First-principles data

Q: What does DFT (LDA) give for Dy4GaSbS9 [Aea2]?
A: The mean atomic volume is 20 A^3/atom.
Measurements on Dy4GaSbS9 (Aea2) find a volume of 21.73 Å³/atom (293 K, diffraction).

Task: estimate the AM05 result for half-Heusler MnPtSn [F-43m].
Answer: mean atomic volume 19 A^3/atom
Experiment gives MnPtSn (F-43m) a volume of 20.48 Å³/atom (diffraction).

Task: estimate the MS2 result for orthorhombic Cs2SO4.
Answer: mean atomic volume 20 A^3/atom
Measurements on Cs2SO4 (Pnma) find a volume of 20.00 Å³/atom (diffraction).

Q: What does r2SCANh give for La5Ge3 [P6_3/mcm, No. 193]?
A: The mean atomic volume is 31 A^3/atom.